{"compound": "monoclinic Hf2Ti3Mo3N8", "space_group": "Pm, No. 6", "method": "PET-MAD-S 1.6 (machine-learned potential)", "V/N [Å^3/atom]": 10.4}
{"compound": "tetragonal HfTi6N7", "space_group": "I4/mmm, No. 139", "system": "biaxial ε∥ = -2%, (001) plane", "method": "r2SCAN", "V/N [Å^3/atom]": 9.6}
{"compound": "Ta3Sn", "space_group": "Pm-3m", "method": "PBE", "V/N [Å^3/atom]": 19.0, "experimental value": "Ta3Sn (Pm-3n): volume = 18.36 Å³/atom (diffraction)"}
{"compound": "WSnS4", "space_group": "P-6m2", "method": "rev-vdW-DF2", "V/N [Å^3/atom]": 20.1}
{"compound": "orthorhombic HfTa3", "space_group": "Cmmm, No. 65", "system": "uniaxially strained by +3% along [001]", "method": "CHGNet 0.3.0 (machine-learned potential)", "V/N [Å^3/atom]": 19.3}
{"compound": "monoclinic AlBAs2", "space_group": "Cm, No. 8", "system": "biaxial ε∥ = +0.5%, (001) plane", "method": "PBEsol", "V/N [Å^3/atom]": 18.9}
{"compound": "tetragonal HfZrTiN3", "space_group": "I4mm, No. 107", "method": "MACE-MPA-0 (machine-learned potential)", "V/N [Å^3/atom]": 11.3}
{"compound": "ZnSnO3", "space_group": "C2/m", "system": "+1.5% uniaxial strain along [001]", "method": "PET-OMat-S (machine-learned potential)", "V/N [Å^3/atom]": 12.9}